crystal & space group & case & functional & calculated band gap [eV] & experiment \\
\hline
Ba3HfTi2O9 (barium hafnium titanium oxide) & P4/mmm, No. 123 & under uniaxial strain of +2% in the [001] direction & optB88-vdW & 1.70 & - \\
Sn3PbS4 (tin lead sulfide) & Pm-3m, No. 221 & - & rev-vdW-DF2 & 0.00 & - \\
argutite (GeO2) & - & under uniaxial strain of -1.5% in the [001] direction & LDA & 1.68 & unstrained GeO2 (rutile, P42/mnm): band gap = 4.68 eV \\
GaAl2P3 (gallium aluminum phosphide) & P3m1, No. 156 & - & GW (G₀W₀@LDA) & 2.27 & - \\
CdSnHg2S4 & Pmmm & - & WC & 0.00 & - \\
cubic K3Bi & - & - & HSE06 & 0.77 & - \\
ordered Ta0.5Nb0.5Mo & P2/m, No. 10 & under uniaxial strain of +1.2% in the [100] direction & LDA (VWN) & 0.00 & - \\
AlB5N4P2 & Amm2, No. 38 & pressurized to 4.5 GPa & HSE06@PBE & 1.16 & - \\
Ti3AlC2 (titanium aluminum carbide) & P6_3/mmc, No. 194 & (0001) plane strained biaxially by -2% & r²SCAN & 0.00 & unstrained Ti3AlC2 (MAX phase, P63/mmc): band gap = 0 eV (a metal, no gap) \\
BaCaTi2O6 (barium calcium titanium oxide) & P4/mmm, No. 123 & - & r²SCAN & 2.25 & - \\
CdMnTe2 & Cm & +0.75% shear strain between [100] and [010] & RPBE & 1.07 & unstrained CdMnTe2 (alloy, F-43m): band gap = 2.1 eV (293 K, optical absorption edge) \\
intermetallic NbAl & Cmmm, No. 65 & - & WC & 0.00 & - \\
Ga3PAs2 & P3m1, No. 156 & - & rSCAN & 0.99 & - \\
wurtzite ZnO & P63mc & - & GW (G₀W₀@PBE) & 1.74 & band gap = 3.3 eV (hexagonal) \\
NaSnP (sodium tin phosphide) & P6_3mc, No. 186 & (10-10) plane strained biaxially by +3%, remaining dimensions unchanged & GW (G₀W₀@PBE) & 0.85 & unstrained NaSnP (P63mc): optical gap = 0.95 eV (from a Tauc plot for an indirect gap, at an unstated temperature, by diffuse reflectance) \\
LiInS2 & Pna21 & - & PBE & 2.35 & band gap = 3.6 eV \\